Simulation summary

| compound | symmetry | case | method | remark | result | experiment |
|---|---|---|---|---|---|---|
| B2 InPd | - | - | MS1 | - | volume 17.3 Å³/atom | - |
| MgYSn2 | P4/mmm | - | vdW-DF | - | minimum optical phonon frequency ω_min at the Γ point (imaginary modes negative) 80.86 1/cm | - |
| chalcopyrite GaCuTe2 | - | +1.5% [001] uniaxial strain, lateral dimensions fixed | DFT-r2SCAN | - | energy relative to the unstrained structure 1.504 meV atom⁻¹; stress along the uniaxial loading direction (positive for tension) 1.160 GPa | - |
| InHBr | #12 | - | DFT-HSE06 | doubtful: it includes the strain energy of another functional's geometry | formation energy from the elements -0.47 eV/atom | - |
| RhFr2F5 | #123 | -3% biaxial strain in (001), no Poisson relaxation | DFT-r2SCAN | - | total magnetic moment per atom 0.00 μB per atom | - |
| Nb3LiNa2O6 | #8 | - | MACE-MPA-0 (machine-learned potential) | - | compression modulus 123 GPa | - |
| Hf2Ge | #140 | uniaxially strained by +4.5% along [100] | DFT-r2SCAN | - | electron-phonon resistivity at 300 K 25.8 μΩ·cm | unstrained Hf2Ge (I4/mcm): resistivity = 40 μΩ cm (polycrystal, 293 K, four-probe) |
| In2OTe2 | #109 | - | DFT-HSE06 | - | crystal density 4.177 g/cm³; mean nearest-neighbour distance 2.331 angstrom; unit-cell edge length a 7.608 angstrom; c-axis lattice parameter 13.76 angstrom; mean separation ⟨d⟩ between oxygen and its 2 closest neighbors 1.994 angstrom | - |
| Ag5Cu | P-3m1 | - | r2SCAN+SOC | - | average DOS within approximately ±0.2 eV of the Fermi level 0.260 states/eV per atom | - |
| AlAg2Pd2 | #139 | - | LDA+SOC | - | calculated band gap Eg 0.00 eV | - |
| Ba3PCl3 | #221 | - | SCAN0 | - | calculated band gap Eg 2.53 eV | - |
| Cd2Y | #191 | - | DFT-HSE06 | - | average DOS within approximately ±0.2 eV of the Fermi level 0.613 states/eV per atom; mean carrier speed at the Fermi energy 6.086 10⁵ m/s | - |
| Mo3Sn | P4/mmm | - | DFT-PBEsol | - | volume 16.3 Å³/atom | - |
| CrMo3 | #223 | - | DFT-r2SCAN | - | Poisson's ratio νH in the Hill approximation 0.323; longitudinal wave speed cL in a polycrystal 6.613 km s⁻¹; S-wave velocity of the polycrystalline material 3.380 km s⁻¹; Debye temperature ΘD from the average sound velocity 459.3 K | - |
| Al2GaBAs4 | #160 | fixed GaAl2BP4 cell | DFT-r2SCAN | - | mean nearest-neighbour distance 2.231 angstrom; mean first-shell distance ⟨R⟩ for the As site 2.277 angstrom | - |
| TaN | #63 | - | DFT-HSE06 | - | average DOS within approximately ±0.4 eV of the Fermi level 0.194 states/eV per atom | - |